Computed values

compound; symmetry; case; functional; remark; result; experiment
Ca2BiIO6; R3; -; LC-ωPBE; -; "calculated smallest valence-to-conduction band gap at the same k-point 8.055 eV; GH 23.27 GPa; E_Hill 62.37 GPa; elastic stiffness c11 118.7 GPa; elastic stiffness c12 59.01 GPa; elastic stiffness c13 42.06 GPa"; -
Mo3S2SeTe3; Cm; -; B3PW91; -; calculated smallest valence-to-conduction band gap at the same k-point 2.178 eV; -
SrSeS; Cmcm; -; HSEsol; -; calculated smallest valence-to-conduction band gap at the same k-point 1.848 eV; -
TiSi2C3; P3m1; -; LDA; -; calculated smallest valence-to-conduction band gap at the same k-point 1.216 eV; -
Cd2Zn2SeTe3; Pmm2; -; PBEsol; -; calculated smallest valence-to-conduction band gap at the same k-point 0.664 eV; -
KAg2SbSe4; I-42m; (100)-plane biaxial strain: -0.5%; r2SCAN-L; -; calculated smallest valence-to-conduction band gap at the same k-point 0.344 eV; -
InAl3P3As; Pmm2; under 4.5 GPa pressure; HSE06; -; calculated smallest valence-to-conduction band gap at the same k-point 2.225 eV; -
Mg2Zn3Se4Te; R3m; -1.2% uniaxial strain parallel to [1-100]; HSE06; -; "calculated smallest valence-to-conduction band gap at the same k-point 1.471 eV; E(ε) − E(0) 0.714 meV/atom; uniaxial stress σ (positive in tension) -0.738 GPa"; -
Cd3Zn2S4Se; R3m; under uniaxial strain of -1.5% in the [11-20] direction, other dimensions fixed; HSE06; -; "calculated smallest valence-to-conduction band gap at the same k-point 1.710 eV; E(ε) − E(0) 1.573 meV/atom; uniaxial stress σ (positive in tension) -1.419 GPa"; -
α-SnS; Pnma; (010)-plane biaxial strain: -3.6%; B1WC; -; calculated smallest valence-to-conduction band gap at the same k-point 1.590 eV; unstrained SnS (orthorhombic puckered-layer (Pmcn), Pnma): smallest direct gap 1.28 eV (300 K, polarized reflection/transmission)
antiperovskite Ca3NBi; Pm-3m; under 0.5 GPa pressure; B3LYP; -; calculated smallest valence-to-conduction band gap at the same k-point 1.584 eV; -
Li2GeO3; Cc; -; PBE0; -; calculated smallest valence-to-conduction band gap at the same k-point 6.173 eV; Li2GeO3 (Cmc21): optical gap 6.0 eV
Ga2Sc3N5; C2/m; -; LC-ωPBE; -; calculated smallest valence-to-conduction band gap at the same k-point 7.357 eV; -
NaPH2; Imm2; -; HSE06; -; calculated smallest valence-to-conduction band gap at the same k-point 3.030 eV; -
CaHfO3; Cmcm; -; HSE06; -; calculated smallest valence-to-conduction band gap at the same k-point 4.910 eV; -
2H-MoTe2; P63/mmc; -; LDA; -; calculated smallest valence-to-conduction band gap at the same k-point 0.987 eV; smallest direct gap 1.03 eV (room-temperature photoluminescence)
CdZn3O4; R3m; in the MgZn3O4 lattice; r2SCAN; -; calculated smallest valence-to-conduction band gap at the same k-point 0.526 eV; CdZn3O4 (alloy, P63mc): band gap 2.46 eV (film, near-band-edge luminescence)
Ta2O5; Cmmm; (001)-plane biaxial strain: +2%; r2SCAN; -; calculated smallest valence-to-conduction band gap at the same k-point 3.323 eV; unstrained Ta2O5 (Amm2): band gap 4.0 eV (powder, diffuse reflectance)
GaAlN2; P-4m2; (001)-plane biaxial strain: +1.6%; GW (G₀W₀@r2SCAN); doubtful: the differences between the cells may be largely numerical noise or rounding; calculated smallest valence-to-conduction band gap at the same k-point 4.218 eV; -
Cs2CaH2F2; I4/mmm; under 2 GPa pressure; BEEF-vdW; -; calculated smallest valence-to-conduction band gap at the same k-point 3.736 eV; -
Mg2CdZnO4; P4mm; -3% biaxial strain in the (001) plane; PBEsol; -; calculated smallest valence-to-conduction band gap at the same k-point 1.518 eV; -
WO3; Pm-3m; +2.4% biaxial strain in the (111) plane; r2SCAN; -; calculated smallest valence-to-conduction band gap at the same k-point 1.827 eV; unstrained WO3 (P21/c): smallest direct gap 3.5 eV (direct optical gap, photoelectrochemical)
CsH2I; Pmmn; +2.4% biaxial strain in the (001) plane; PBEsol; -; calculated smallest valence-to-conduction band gap at the same k-point 4.399 eV; -
La2GeMoO8; I-4; +2.4% biaxial strain in the (001) plane; r2SCAN+SOC; -; calculated smallest valence-to-conduction band gap at the same k-point 2.950 eV; -